r2SCAN meta-GGA run on Pt2B (Pnnm, orthorhombic), 4 GPa finished: mean atomic volume = 12.9 A^3/atom
DFT-LDA run on CaAgAs (P-6m2, hexagonal) finished: mean atomic volume = 21.5 A^3/atom; vs measured: CaAgAs (P-62m): volume 21.32 Å³/atom (diffraction)
r2SCAN meta-GGA run on Cd3Y4Fe2 (P2/m, monoclinic) finished: mean atomic volume = 23.4 A^3/atom
PBE0 run on Sc2S2Se (Immm, orthorhombic) finished: mean atomic volume = 22.8 A^3/atom
rVV10 run on C2CdN2Se2 (C2/m, monoclinic), 0.5 GPa finished: mean atomic volume = 20.0 A^3/atom
MACE-MPA-0 (machine-learned potential) run on Sr2CaBN3 (P4/mmm) finished: mean atomic volume = 17.0 A^3/atom
PET-OMat-S (machine-learned potential) run on BaYb2NiO5 (Immm, orthorhombic), +0.75% [001] uniaxial strain finished: mean atomic volume = 13.5 A^3/atom; vs measured: unstrained BaYb2NiO5 (Immm): volume 13.11 Å³/atom (diffraction)
r2SCAN meta-GGA run on MgHf2Ni4Al (P312, trigonal) finished: mean atomic volume = 14.5 A^3/atom
DFT (PBEsol) run on Al3Cu7 (Cm, monoclinic) finished: mean atomic volume = 12.4 A^3/atom
SCAN run on RhNiZnGa (F-43m, cubic) finished: mean atomic volume = 12.4 A^3/atom
r2SCAN meta-GGA run on AgFe2SbTe4 (Aem2), +2.4% biaxial strain in the (001) plane (remark: doubtful: it relaxed to a cell whose proportions differ from the given one's by over 8%) finished: mean atomic volume = 31.9 A^3/atom
DFT (PBEsol) run on ScTe (P6_3/mmc, hexagonal), (0001) plane strained biaxially by -1% finished: mean atomic volume = 24.2 A^3/atom; vs measured: unstrained ScTe (P63/mmc): volume 24.71 Å³/atom (293 K, diffraction)
r2SCAN meta-GGA run on ScAuTe2 (R-3m, rhombohedral) finished: mean atomic volume = 26.4 A^3/atom
PET-OMAD-S (machine-learned potential) run on VW2Si6 (Immm, orthorhombic) finished: mean atomic volume = 13.1 A^3/atom
r2SCAN meta-GGA run on VWZn (P3m1, trigonal), (11-20) plane strained biaxially by +2% finished: mean atomic volume = 14.7 A^3/atom
PET-OMAD-S (machine-learned potential) run on high-temperature BaSiO3, (001) plane strained biaxially by +1.2% finished: mean atomic volume = 16.1 A^3/atom
r2SCAN meta-GGA run on Cd2Sn2PSb3 (C2, monoclinic), (001) plane strained biaxially by +2.4% finished: mean atomic volume = 33.2 A^3/atom
MACE-MPA-0 (machine-learned potential) run on NaAgMnH6 (F-43m) finished: mean atomic volume = 9.6 A^3/atom
HSEsol run on Hf3Sc3Ru4Ir2 (P4/mmm, tetragonal) finished: mean atomic volume = 16.2 A^3/atom
r2SCAN meta-GGA run on InB3NP3 (Pm, monoclinic), 3 GPa finished: mean atomic volume = 13.0 A^3/atom
DFT (PBEsol) run on Zr3Co2Cu (P4/mmm) finished: mean atomic volume = 15.9 A^3/atom
r2SCAN+D3(BJ) run on TaMo3Se8 (P-6m2, hexagonal), (0001) plane strained biaxially by -1.6% finished: mean atomic volume = 20.3 A^3/atom
PET-OMat-S (machine-learned potential) run on Zr6AuZn (Pm-3) finished: mean atomic volume = 21.0 A^3/atom
PET-OMAD-S+D3(BJ) (machine-learned potential) run on C10H9N3 (P-1), at 1.5 GPa finished: mean atomic volume = 8.5 A^3/atom; vs measured: C10H9N3 (P-1) at ambient pressure: volume 10.40 Å³/atom (200 K, diffraction)